First-principles data

Calculations on YClBr$_{2}$ (C2/m) with LDA yield a shear modulus (VRH average) of 5.42 GPa, an isotropic Young's modulus in the Voigt–Reuss–Hill (VRH) scheme of 14.04 GPa and a Voigt-Reuss-Hill Poisson ratio ν$_{VRH}$ of 0.294.
Calculations on SiSe$_{2}$ (silicon diselenide) (P$\bar{3}$m1) with r²SCAN+D3(BJ) (remark: without LO-TO splitting) yield a highest phonon wavenumber at q = 0 (without LO–TO splitting) of 474 cm-1. When SiSe2 (bulk chain structure of edge-sharing tetrahedra, Ibam) is measured, the highest zone-centre phonon is 515 cm⁻¹ (Raman).
Calculations on AgAuICl (Cm) with WC yield a direction-averaged hole mass m$_{h}$ (harmonic mean) of 1.278 m0.
With HISS, we obtain for InGaSe$_{2}$ (P2$_{1}$/m) a calculated bandgap of 1.22 eV.
Calculations on InAl$_{3}$N$_{4}$ (P3m1) (using the GaAl$_{3}$N$_{4}$ cell parameters) with MGGAC yield a calculated direct band gap of 2.269 eV.
With PBEsol, we obtain for TiAl3-type Pd3In (I4/mmm) (at 7.5 GPa) a N(E) within ~0.2 eV of E$_{F}$ of 0.421 states/eV per atom and a Fermi velocity averaged over the Fermi surface of 6.228 10⁵ m/s.
Calculations on Y2Sc6N (Fm-3m) with WC yield a calculated bandgap of 0.00 eV.
With PBEsol, we obtain for monoclinic Ba$_{2}$BiTaO$_{6}$ (remark: without LO-TO splitting) a highest phonon wavenumber at q = 0 (without LO–TO splitting) of 761 cm-1.
With r²SCAN, we obtain for Nb$_{2}$S$_{5}$ (Fdd2) a ΔH$_{f}$ of -0.82 eV atom⁻¹.
With r²SCAN+D3(BJ), we obtain for Tl$_{2}$Ga$_{2}$S$_{3}$Se (R3m) a m$_{e}$* of 0.11 m0.
With r²SCAN+D3(BJ), we obtain for CsRbSrSe$_{2}$O$_{8}$ (R3m) a lowest Γ-point phonon frequency excluding acoustic modes (imaginary reported as negative) of -54.45 cm-1, a mean electronic dielectric constant ε$_{∞}$ of 2.735, an orientationally averaged refractive index in the long-wavelength limit of 1.654 and a signed birefringence (n$_{ε}$ − n$_{ω}$) of -0.012.
Calculations on Co$_{4}$AlIn$_{2}$Ge (Pmmm) (+4.5% equibiaxial strain in (001)) with CHGNet 0.3.0 (machine-learned potential) yield an E$_{strained}$ − E$_{unstrained}$ of 30.26 meV per atom and a ⟨σ$_{∥}$⟩ (tension positive) of 7.434 GPa.
With HSE06, we obtain for Ta2W2Mo (C2/m) a V/N of 16.5 Å^3/atom.
With vdW-DF-cx, we obtain for Cs$_{2}$La$_{2}$SSe$_{3}$ (P3m1) a ΔH$_{f}$ of -2.02 eV atom⁻¹.
Calculations on rock-salt InAs (Fm-3m) (-3% uniaxial strain along [110]) with PET-MAD-S 1.6 (machine-learned potential) yield an E$_{strained}$ − E$_{unstrained}$ of 4.414 meV per atom and a uniaxial stress (+ tensile, − compressive) of -2.172 GPa.
Calculations on TiSi4C5 (I-4) with r²SCAN yield a m$_{e}$* of 0.92 m0.
Calculations on CuNiBi2In8 (I4/mmm) with PBEsol yield a B$_{0}$ of 54 GPa.
With LDA (VWN), we obtain for ZnLaNi$_{2}$As$_{2}$ (P$\bar{3}$m1) (using the MgLaNi$_{2}$As$_{2}$ cell parameters) a N(E) within ~0.2 eV of E$_{F}$ of 0.657 states/eV per atom.
With PBEsol, we obtain for HfTiAgCu (P4mm) a ΔH$_{f}$ of -0.11 eV atom⁻¹.
With LDA, we obtain for Cu3Au-type TiPt$_{3}$ a lowest Γ-point phonon frequency excluding acoustic modes (imaginary reported as negative) of 107.1 cm-1.
With PBEsol, we obtain for LuGa2AlO6 (R-3) a single-crystal elastic constant C13 of 80.72 GPa, a single-crystal elastic constant C33 of 270.5 GPa, a single-crystal elastic constant C44 of 69.68 GPa, a Voigt-Reuss-Hill Poisson ratio ν$_{VRH}$ of 0.273, a v$_{L}$ (polycrystal) of 6.697 km s⁻¹ and a polycrystalline transverse sound velocity of 3.744 km s⁻¹.
Calculations on Zn$_{4}$SSe$_{3}$ (P3m1) (-0.5% equibiaxial strain in (0001)) with PBEsol yield a V/N of 21.4 Å^3/atom.
With HSE06, we obtain for WCuAl$_{2}$ (I4/mmm) (remark: without LO-TO splitting) a highest phonon wavenumber at q = 0 (without LO–TO splitting) of 381 cm-1.
With RS-DDH+SOC, we obtain for TeSe$_{3}$O$_{12}$ (P2) a calculated direct band gap of 3.372 eV.